Computed values

* indium aluminum antimonide (InAlSb<sub>2</sub>) (space group No. 115), external pressure of 2 GPa: LDA lowest zone-center optical phonon frequency (negative if imaginary) 44.49 1/cm
* indium gallium selenide (InGaSe<sub>2</sub>) (space group No. 160): PET-OMAD-S+D3(BJ) (machine-learned potential) lowest zone-center optical phonon frequency (negative if imaginary) 40.12 1/cm
* low cristobalite (silica), (100) biaxial strain, ε = +1%: GGA-PBEsol lowest zone-center optical phonon frequency (negative if imaginary) 34.79 1/cm, mean clamped-ion dielectric constant 2.228; vs lab value: unstrained SiO2 (P43212): electronic permittivity 2.211 (in the basal plane)
* TlInAsBr (space group No. 69): PET-OMat-S (machine-learned potential) lowest zone-center optical phonon frequency (negative if imaginary) 13.46 1/cm
* KSn₂AsBr₂ (space group #187): PET-MAD-S 1.6 (machine-learned potential) lowest zone-center optical phonon frequency (negative if imaginary) 45.18 1/cm
* Cd<sub>2</sub>SSe (space group No. 160): GGA-PBEsol lowest zone-center optical phonon frequency (negative if imaginary) 36.48 1/cm
* indium monoselenide, isolated sheet: optB88-vdW lowest zone-center optical phonon frequency (negative if imaginary) 36.94 1/cm
* In5Al2N7 (space group C2): GFN1-xTB (tight binding) lowest zone-center optical phonon frequency (negative if imaginary) 77.99 1/cm
* InB5Al2N8 (space group I-4m2): PET-OMat-S (machine-learned potential) lowest zone-center optical phonon frequency (negative if imaginary) 102.3 1/cm
* palladium nickel silicide (PdNiSi<sub>4</sub>) (space group No. 166): GGA-PBE lowest zone-center optical phonon frequency (negative if imaginary) 72.36 1/cm
* α-cesium chloride (space group No. 221), (110) biaxial strain, ε = +1.5%: LDA lowest zone-center optical phonon frequency (negative if imaginary) 96.96 1/cm, mean clamped-ion dielectric constant 3.128; vs lab value: unstrained CsCl (Pm-3m): electronic permittivity 2.6 (table mostly at 300 K)
* CsGaOS (space group Pmm2): MACE-MPA-0 (machine-learned potential) lowest zone-center optical phonon frequency (negative if imaginary) 28.41 1/cm
* cubic Ag2O (space group Pn-3m), +1.2% shear strain between [001] and [110]: GGA-PBEsol lowest zone-center optical phonon frequency (negative if imaginary) 42.28 1/cm
* InAlAsBi (space group No. 160), using the InAlAsSb cell parameters: SevenNet-l3i5 (machine-learned potential) lowest zone-center optical phonon frequency (negative if imaginary) 20.55 1/cm
* intermetallic Li<sub>2</sub>MgGa (space group No. 194): GGA-PBEsol lowest zone-center optical phonon frequency (negative if imaginary) 36.23 1/cm
* GeSi<sub>3</sub> (space group No. 156), (0001) biaxial strain, ε = +2.4%: Tersoff (force field) lowest zone-center optical phonon frequency (negative if imaginary) 138.3 1/cm
* YAgTe2 (space group P-421m), +2% uniaxial strain along [110], other dimensions held: GGA-PBEsol lowest zone-center optical phonon frequency (negative if imaginary) 41.40 1/cm
* Cd2PI (space group R3m), -0.5% biaxial strain in the (0001) plane: PBE+D3(BJ) lowest zone-center optical phonon frequency (negative if imaginary) 32.96 1/cm
* indium gallium aluminum sulfide (InGa<sub>2</sub>AlS<sub>6</sub>) (space group No. 8): SevenNet-0 (machine-learned potential) (remark: doubtful: it relaxed to a cell whose proportions differ from the given one's by over 8%) lowest zone-center optical phonon frequency (negative if imaginary) 34.59 1/cm
* scandium oxide (space group No. 167): GGA-PBEsol lowest zone-center optical phonon frequency (negative if imaginary) 204.4 1/cm
* hexagonal diamond Si (space group P63/mmc), +2.4% biaxial strain in the (0001) plane: spline MEAM (force field) lowest zone-center optical phonon frequency (negative if imaginary) 163.9 1/cm
* magnesium zinc oxide (MgZnO<sub>2</sub>) (space group No. 31), [010] axis strained uniaxially by -1%: MACE-MPA-0 (machine-learned potential) lowest zone-center optical phonon frequency (negative if imaginary) 108.1 1/cm
* α-titanium: GGA-PBE lowest zone-center optical phonon frequency (negative if imaginary) 132.3 1/cm
* Ni<sub>4</sub>GeSi<sub>3</sub> (space group No. 6): PET-OMat-S (machine-learned potential) lowest zone-center optical phonon frequency (negative if imaginary) 137.4 1/cm